Computed values

Compound	Space group	experiment	Theory	Volume per atom [Å3/atom]
MgCuAgI$_4$	I$\bar{4}$	-	PBEsol	33
YbPb	P4/mmm	volume 28.72 Å³/atom (diffraction)	PBEsol	27